According to r²SCAN+rVV10, YSeS (space group P21/c) has a least plasma energy over polarisations of 0.87 eV, a share of sunlight that a flat surface absorbs of 59 %, a plasmonic quality −ε1/ε2 at 1064 nm of 0.00, a reflectance at 1064 nm of 43 %, a transmittance of daylight through a film 10 nm thick of 46 % and a contrast of the reflectance between polarisations at 1064 nm of 33 points.

At the vdW-DF-cx level, rock-salt SnSe (space group Fm-3m) shows a volume of 27 Å³/atom. In the lab, it shows a volume of 27.27 Å³/atom (diffraction).

According to r²SCAN+rVV10, La2PbSe4 (space group I-42d) has a density of 7.04 g/cm³, an energy above competing phases of 9 meV/atom and a cohesive energy of 5.06 eV/atom.

According to r²SCAN+rVV10, Nb2B2O11C2 (space group Cm) has a lowest optical vibration of 55 cm⁻¹, a highest vibration at Γ, with the longitudinal shift of 1779 cm⁻¹, a total width of the hyperbolic ranges of 737 cm⁻¹ and a lowest polar vibration of 172 cm⁻¹.

According to r²SCAN, GaMo2Nb (space group P42/mmc) has a volume of 16 Å³/atom.

At the HSE level, SnHfBa2O6 (space group I4/mmm) shows a formation energy of -2.9 eV/atom.

According to r²SCAN, B2 MgTl (space group Pm-3m) has a volume of 24 Å³/atom. In the lab, it shows a volume of 23.88 Å³/atom (diffraction).

According to an independent-particle absorption spectrum (r²SCAN, shifted to HSE06's gap), SrTiP2O8 (space group C2/c) has a birefringence at 589 nm of 0.079, a refractive index at 589 nm of 1.82 and a theoretical height of the onset of absorption above the band gap of 0.05 eV.

At the r²SCAN level, CdNa2F4 (space group I-42d) shows a density of 4.66 g/cm³ and a cohesive energy of 3.70 eV/atom.

At the r²SCAN, of the electrons alone, at long wavelengths level, CdNaP (space group P63/mmc) shows a birefringence of 0.670 and a refractive index of 3.138.

At the r²SCAN+rVV10, from the optical spectrum level, YTe2 (space group P4/nmm) shows a plasma energy of the free electrons of 5.00 eV.

According to r²SCAN, for the best-conducting or the mean polarisation, PtYSi (space group Pnma) has an energy of the lowest plasmon for the best-conducting or the mean polarisation of 16.38 eV.

According to r²SCAN, ZrCuKSe3 (space group Cmcm) has a formation energy of -1.3 eV/atom.

According to r²SCAN, Au3La3Sb4 (space group I-43d) has a magnetic moment of 0.0 μB/atom.

At the GGA-PBEsol level, Zr3RbC2O2 (space group P3m1) (wavelength: 633, thickness: 10) shows a yellowness b* of 2, a chroma C* of 16, a share of sunlight that a flat surface absorbs of 60 %, a transmittance of daylight through a film 10 nm thick of 60 %, a width of the hyperbolic range of photon energy of 0.91 eV and a contrast of the reflectance between polarisations at 633 nm of 12 points.

At the r²SCAN with spin-orbit coupling level, PdK4H4Te (space group P4/mmm) shows a spin splitting at the conduction edge in r2SCAN of 0.000 meV, a spin splitting at the valence edge in r2SCAN of 0.000 meV, a linear coefficient of the conduction edge's spin splitting in r2SCAN of 0.00 eV Å, a linear coefficient of the valence edge's spin splitting in r2SCAN of 0.00 eV Å and a valley splitting of the valence edge in r2SCAN of 0.000 meV.

According to r²SCAN, CaGeN2 (space group P212121) has a magnetic moment of 0.0 μB/atom.

At the r²SCAN, of the electrons alone, at long wavelengths level, SbS2 (space group C2/m) shows a birefringence of 1.033 and a refractive index of 2.880.

According to r²SCAN+rVV10, orthorhombic CaCl2 (space group Pnnm) has a theoretical least direct gap of 6.03 eV. As measured, it has a band gap of 10.5 eV (single crystal, XPS and quantum yield).

At the r²SCAN level, NaInS2 (space group I-42d) shows a magnetic moment of 0.0 μB/atom.

At the r²SCAN+rVV10, from the optical spectrum level, CaTeBrF (space group P21/m) shows a plasma energy of the free electrons of 2.42 eV.

At the r²SCAN+rVV10 level, K2TeI2Cl4 (space group Pnnm) shows a formation energy of -1.2 eV/atom.

According to r²SCAN+rVV10, SrCaInN (space group Pmmn) has a density of 4.52 g/cm³, an energy above competing phases of 44 meV/atom, a cohesive energy of 3.66 eV/atom and a states at Fermi level of 0.29 per eV per atom.

At the GGA-PBEsol level, Bi2LaSbO6 (space group Cmc21) shows a formation energy of -1.8 eV/atom.

At the r²SCAN+rVV10 level, rhombohedral arsenic telluride shows a magnetic moment of 0.0 μB/atom.

At the r²SCAN level, SrHfB2O6 (space group R-3) shows an energy above competing phases of -14 meV/atom.

According to r²SCAN, Zn2Sr (space group Imma) has a magnetic moment of 0.0 μB/atom.

According to r²SCAN+rVV10, In2LaI5 (space group P21/m) has a magnetic moment of 0.0 μB/atom.

At the HSE level, ZnLi2O2 (space group P42/nmc) shows a magnetic moment of 0.0 μB/atom.

At the r²SCAN+rVV10 level, PdBaAs (space group P-6m2) shows a theoretical band gap of 0.0 eV.

At the r²SCAN+rVV10 level, HfGeTe (space group P4/nmm) shows a volume of 21 Å³/atom. Experiment gives HfGeTe (P4/nmm) a volume of 21.22 Å³/atom (diffraction).

At the HSE level, PaNdO4 (space group I41/amd) (remark: 4f levels left out) shows a theoretical band gap of 4.4 eV.